| Compound | Space group | System | lab value | Functional | Remark | Result |
|---|---|---|---|---|---|---|
| Y₄As₃ | #166 | - | - | r²SCAN | - | electrical resistivity due to phonon scattering at 300 K in the direction of highest conductivity (r²SCAN plus any spin-orbit coupling correction) 35.63 μΩ cm |
| Fe₆CoSi | #123 | - | - | r²SCAN | - | E_form -0.15 eV/atom |
| Zr₄PbC₃ | #166 | - | - | r²SCAN | - | shear modulus μ 91 GPa; elastic modulus (E) 229 GPa |
| ZrTa5C5 | C2/m | - | - | r²SCAN | - | E_form -0.73 eV/atom |
| NdBi₂O₄Cl | #123 | - | - | HSE | 4f moments left out | net magnetization 0.00 μ_B/atom |
| GaN | - | - | thermal conductivity = 2.3 W/(cm K), or 230 W/(m K) (wurtzite, 298 K) | Boltzmann equation in r2SCAN | - | r2SCAN BTE coherent share of κ_lat at 300 K 0.00 %; ratio of largest to smallest principal lattice thermal conductivity at 300 K from the phonon Boltzmann equation at the r²SCAN level 1.01; minimum over directions of the lattice thermal conductivity κl at 300 K from r2SCAN Boltzmann transport 229.96 W/(m·K); mean relative phonon linewidth at 300 K (BTE, r2SCAN) 0.20 %; directionally averaged lattice contribution to the thermal conductivity at 300 K (DFT, r2SCAN) 230.54 W/(m·K) |
| Cd₂UO₅ | #15 | - | - | DD-RSH-CAM with spin-orbit coupling | - | calculated Eg 5.19 eV |
| Y₂Os₅P₂ | #123 | - | - | r²SCAN | - | E_form -0.30 eV/atom |
| ZnIn2Se2S2 | P-42m | - | - | r2SCAN+rVV10 | - | crystal density 4.84 g/cm3; formation energy ΔEcp relative to the most competing phases 19 meV/atom; crystal binding energy relative to isolated atoms 3.40 eV/atom |
| PrPdSb | #194 | - | - | r²SCAN | - | ratio of the two largest principal plasma energies (smaller/larger) 1; integrated solar absorptance A_sol of an optically flat surface 52 %; daylight transmittance at a film thickness of 200 nm 0.00 %; −ε′/ε″ (555 nm) 0.00; reflectivity at 555 nm 45 %; difference in %R between polarizations (λ = 555 nm) 4 points |
| BiTiNbO₆(110) | #33 | - | - | r²SCAN | - | γ_surf 0.70 J/m² |
| LiPrAg₂P₂ | #164 | - | - | r2SCAN+rVV10 | without scattering by electrons | κ_lat along the a axis at 300 K from the phonon Boltzmann equation in r2SCAN 1.62 W/(m·K); lattice thermal conductivity along the b axis at 300 K (BTE, r2SCAN) 1.62 W/(m·K); c-axis lattice thermal conductivity at 300 K from the Boltzmann transport equation with r2SCAN 1.11 W/(m·K); mean κ_lat at 300 K with no phonon–isotope scattering (r2SCAN phonon BTE) 1.45 W/(m·K); maximum directional lattice thermal conductivity at 300 K from the Boltzmann transport equation with r2SCAN 1.62 W/(m·K) |
| zircon-type LuAsO₄ | - | - | - | r²SCAN | - | average electron effective mass 0.44 m_e |
| rhombohedral BiAlO3 | R3c | - | - | r²SCAN | - | V/N 11.1 Å³/atom |
| GaMoO₄ | #109 | - | - | r2SCAN+U | - | bulk modulus K 221 GPa |
| BaTiOF₄ | #57 | - | volume = 14.02 Å³/atom (diffraction) | r²SCAN | - | V/N 14.0 Å³/atom |
| BaMn₂O(PO₄)₂ | #5 | - | - | r2SCAN, with a whole hole | - | cross-section σ at the first oxygen K-edge NEXAFS peak with a full 1s hole 0.121 Mb; O K-edge first-peak energy with a full core hole 529.1 eV; first inflection point of the O K-edge with a full core hole 528.5 eV; energy of the strongest O K-edge peak (full core hole) 537.2 eV |
| Nd2MgNi2 | P4/mbm | - | - | r²SCAN | - | V/N 21.7 Å³/atom |
| Fe₄CoAl₂ | #166 | - | - | r²SCAN | - | largest local moment 2.69 Bohr magnetons; magnetization 1.50 T; magnitude of the spin polarisation of the Fermi-level density of states 31 %; E(lowest non-FM order) − E(FM) 37 meV per magnetic atom |
| Ca₃Al₂P₄ | #15 | - | density = 2.474 g/cm³ (monoclinic, 200 K, calculated from X-ray cell) | r²SCAN | - | crystal density 2.47 g/cm3; formation energy ΔEcp relative to the most competing phases -35 meV/atom; crystal binding energy relative to isolated atoms 4.19 eV/atom |
| AgGe₂As₃(010) | #9 | - | - | r²SCAN | perhaps lowered by a distortion | γ_surf 0.57 J/m² |
| Sc₄GeTe₃ | #12 | - | - | r²SCAN | - | E_form -1.28 eV/atom |
| PuPt3 | Pm-3m | - | band gap = 0 eV (AuCu3 type, metallic, no gap) | r²SCAN | - | calculated Eg 0.00 eV |
| Pr₂Rh₂Ge | #15 | - | - | r²SCAN | - | smallest principal value of the phonon-limited resistivity tensor at 300 K 99.81 μΩ cm |
| Ag₂GaBO₄ | #7 | - | - | r2SCAN+rVV10 | - | crystal density 6.70 g/cm3; formation energy ΔEcp relative to the most competing phases 82 meV/atom; crystal binding energy relative to isolated atoms 4.89 eV/atom |
| La₄NCl₅ | #12 | - | - | vdW-DF3-opt2 | - | net magnetization 0.00 μ_B/atom |
| Cs₂RbAg₃P₂ | #166 | - | - | phonons at Γ and the response to a field (r2SCAN+rVV10) | - | DC dielectric constant specified in the AMSET settings 11.5; ħω_po 11 meV |
| BaHg | #221 | - | - | the bands' velocities (r2SCAN, with PBEsol's spin-orbit correction) | - | plasma energy ħω_p calculated with r2SCAN, including any SOC shift 4.54 eV |
| SiTe(010) | #36 | - | - | r2SCAN+rVV10 | - | γ_surf 0.16 J/m² |
| Zn₄Ta₂O₉ | #165 | temperature: 300, mass of: Zn, mass: 24.3 | - | Boltzmann equation in r2SCAN, with Zn's mass set to 24.3 | - | orientation-averaged phonon thermal conductivity at 300 K from the Boltzmann transport equation using r²SCAN and a modified mass for one element 3.38 W/(m·K); lattice thermal conductivity along the most conductive direction at 300 K (BTE, r2SCAN, atomic mass of one element changed) 3.78 W/(m·K); lowest directional κL at 300 K (r2SCAN, phonon BTE, mass of one element altered) 3.18 W/(m·K); ratio of maximum to minimum directional lattice thermal conductivity at 300 K from the Boltzmann transport equation with r2SCAN and an altered atomic mass for one element 1.19; direction-averaged κL at 300 K without isotope scattering (r2SCAN phonon BTE, modified atomic mass for one element) 3.41 W/(m·K); r²SCAN BTE mode-averaged phonon linewidth normalized by frequency at 300 K with mass substitution on one element 4.15 % |
| CaRuGe | #129 | - | - | isotropic Eliashberg theory in r2SCAN | - | superconducting critical temperature Tc from the isotropic Eliashberg equations 0.0 K |
| Sr2AlTaO6 | P4/mmm | - | - | r2SCAN0 | without LO-TO splitting | highest optical phonon frequency at Γ 811 cm^-1 |